[GGA-PBE] ordered AlP0.6As0.4 (R3m, rhombohedral), (11-20) surface plane, 4.0 Å film: CBM depth below vacuum = 3.7 eV
[GGA-PBEsol] wurtzite HgTe (P6_3mc, hexagonal), (11-20) surface plane, 9.2 Å film: CBM depth below vacuum = 4.2 eV [observed: HgTe (F-43m): electron affinity = 5.5 eV]
[revPBE] TiPt2TeSSe4, sheet: CBM depth below vacuum = 4.6 eV
[GGA-PBEsol] ordered InP0.5As0.5 (P3m1, trigonal), (11-20) surface plane, 8.4 Å film: CBM depth below vacuum = 4.0 eV
[GGA-PBEsol] HfO2 (Pbca, orthorhombic), (001) surface plane, 15.3 Å film: CBM depth below vacuum = 3.5 eV [observed: HfO2 (phase not stated): electron affinity = 2.7 eV]
[GGA-PBEsol] Cd2Zn2Se3Te (Cm, monoclinic), (010) surface plane, 8.4 Å film: CBM depth below vacuum = 4.0 eV
[PBEsol+D3] wurtzite AlP (P6_3mc, hexagonal), (10-10) surface plane, 10.0 Å film: CBM depth below vacuum = 4.0 eV
[GGA-PBE] SnSi5 (P3m1, trigonal), (11-20) surface plane, 4.0 Å film, hydrogen-capped: CBM depth below vacuum = 3.1 eV
[r²SCAN] CuI (P3m1, trigonal), sheet, 3 layers: CBM depth below vacuum = 2.7 eV [observed: CuI (F-43m): electron affinity = 3 eV]
[WC] CdCl2 (R-3m, rhombohedral), sheet, 2 layers: CBM depth below vacuum = 4.3 eV
[r²SCAN] In3P2As (P3m1, trigonal), (11-20) surface plane, 4.2 Å film: CBM depth below vacuum = 3.5 eV
[r²SCAN] In3PAsSb (Imm2, orthorhombic), (100) surface plane, 8.6 Å film: CBM depth below vacuum = 3.8 eV
[GGA-PBEsol] rhombohedral In2O3, (0001) surface plane, 9.7 Å film: CBM depth below vacuum = 5.1 eV [observed: In2O3 (Ia-3): electron affinity = 4.5 eV]
[GGA-PBE] In2GaAl2P5 (R3m), (11-20) surface, 6.0 Å film: CBM depth below vacuum = 4.8 eV
[r²SCAN+D3(BJ)] PbCdTe2 (R3m, rhombohedral), sheet, 2 layers (remark: doubtful): CBM depth below vacuum = 4.3 eV
[r²SCAN+D3(BJ)] BiSbSe3 (R3m, rhombohedral), sheet, 3 layers (remark: doubtful): CBM depth below vacuum = 5.1 eV
[PBE+D4] CsAgCl2 (Cmcm, orthorhombic), (001) surface plane, 8.7 Å film: CBM depth below vacuum = 2.7 eV
[HSE] 1T-HfSe2, sheet, 4 layers: CBM depth below vacuum = 4.9 eV
[vdW-DF-C09] MoSeTe (P6_3mc, hexagonal), sheet, 3 layers (remark: doubtful): CBM depth below vacuum = 3.5 eV
[rVV10] alpha-SnS (Pnma), sheet, 1 layer: CBM depth below vacuum = 3.2 eV [observed: SnS (Pnma): electron affinity = 3.65 eV (single crystal, 300 K, XPS and IPES)]
[LDA] In2GaP3 (I-4m2, tetragonal), (100) surface plane, 4.0 Å film: CBM depth below vacuum = 4.1 eV
[r²SCAN+rVV10] zinc-blende ZnS (F-43m, cubic), (110) surface plane, 3.8 Å film: CBM depth below vacuum = 3.0 eV [observed: electron affinity = 3.8 eV ((110) face, photoemission ionisation energy minus band gap)]
[r²SCAN+D4] Sb4SeS5 (Cm), sheet, 2 layers (remark: doubtful): CBM depth below vacuum = 4.8 eV
[r²SCAN+rVV10] ZrTiP2Cl2 (Pm, monoclinic), sheet, 2 layers (remark: doubtful): CBM depth below vacuum = 5.4 eV
[PBE+D3(BJ)] KF (Fm-3m, cubic), (110) surface plane, 20.6 Å film: CBM depth below vacuum = 0.9 eV
[GGA-PBEsol] Al2SeS, sheet (remark: doubtful): CBM depth below vacuum = 4.1 eV
[GGA-PBEsol] GaVC2 (P6_3mc, hexagonal), (11-20) surface plane, 8.2 Å film: CBM depth below vacuum = 4.1 eV
[GGA-PBEsol] Bi2O2Se (I4/mmm), (101) surface, 7.4 Å film: CBM depth below vacuum = 3.1 eV
[GGA-PBEsol] LaSi2NbO8 (I-4m2, tetragonal), (100) surface plane, 10.3 Å film: CBM depth below vacuum = 4.5 eV
[GGA-PBE] ordered Zr0.5Hf0.5O2 (I-4m2, tetragonal), (100) surface plane, 4.0 Å film: CBM depth below vacuum = 2.9 eV
[GGA-PBE] Ga3PAs2 (Imm2, orthorhombic), (100) surface plane, 7.9 Å film: CBM depth below vacuum = 4.0 eV
[r²SCAN+D3(BJ)] berndtite (SnS2) (P-3m1, trigonal), sheet, 1 layer: CBM depth below vacuum = 5.1 eV [observed: SnS2 (P-3m1): electron affinity = 4.16 eV (single crystal, 300 K, slight surface contamination, possible band bending, XPS and IPES)]